Q: What does rev-vdW-DF2 give for ordered Cs$_{0.5}$Rb$_{0.5}$AuClF$_{2}$ [#8] (remark: doubtful)?
A: The hole mass (harmonic mean over directions) is 2.998 m_e.

Q: What does r²SCAN give for baddeleyite-type NbNO [#14]?
A: The density is 6.347 g/cm³, the mean distance to the nearest neighbour is 2.008 Å, the lattice constant a is 4.982 Å, the lattice constant b is 5.040 Å, the lattice constant c is 5.197 Å and the β of the conventional cell is 99.73 °.
Experimentally, NbNO (P21/c) has a = 4.97, b = 5.033, c = 5.193 Å (298 K, X-ray diffraction, on the paper's own axes).

Task: estimate the HSE06 result for Au$_{5}$Cu [#123].
Answer: energy of formation -0.04 eV/atom

Q: What does HSE06+D3(BJ) give for SiO2 [Ibam] (at 6 GPa) (remark: without LO-TO splitting)?
A: The top optical phonon is 1085 cm-1.
In experiments on SiO2 (rutile (stishovite), P42/mnm) at ambient pressure, the highest zone-centre phonon is 967 cm⁻¹ (Raman scattering).

Q: What does PBEsol give for Sc$_{2}$YAl$_{3}$N$_{6}$ [#156]?
A: The lowest optical phonon at the zone centre (negative if imaginary) is 93.92 cm⁻¹, the mean lattice thermal conductivity at 300 K is 9.425 W/(m K), the lattice thermal conductivity across the c axis at 300 K is 10.04 W/(m K) and the mean lattice thermal conductivity at 300 K with a single isotope of each element is 9.426 W/(m K).

Q: What does r²SCAN give for InGaZnO$_{4}$ [#160] (-3% (11$\bar{2}$0) biaxial strain, out-of-plane dimension fixed)?
A: The energy relative to the unstrained cell is 28.75 meV/atom and the mean in-plane stress, positive in tension is -13.62 GPa.

Q: What does PBEsol give for InAlSe$_{3}$ [#161] (remark: doubtful: the gap is so narrow that the bands may be inverted)?
A: The hole mass (harmonic mean over directions) is 0.497 m_e.

Q: What does r²SCAN give for ordered AlP$_{0.75}$As$_{0.25}$ [#156]?
A: The mean electron mass is 0.33 m_e.

Task: estimate the BEEF-vdW result for PtAu$_{5}$ [#12].
Answer: volume 18.1 Å³/atom

Task: estimate the HSE06 result for ordered Pt$_{3}$Si$_{0.5}$Ge$_{1.5}$ [#12] (uniaxial [100] strain of -0.8%).
Answer: calculated band gap 0.00 eV

Q: What does LDA give for Cu$_{2}$CdSiSe$_{4}$ [#121]?
A: The elastic constant C13 is 62.82 GPa, the elastic constant C33 is 93.49 GPa, the elastic constant C44 is 37.94 GPa, the Poisson's ratio (Hill average) is 0.335, the longitudinal speed of sound in a polycrystal is 4.465 km/s and the transverse speed of sound in a polycrystal is 2.222 km/s.

Task: estimate the SevenNet-l3i5+D3(BJ) (machine-learned potential) result for BiNO$_{2}$F$_{6}$ [#65] (at 3 gigapascals) (remark: without LO-TO splitting).
Answer: top optical phonon 2516 cm-1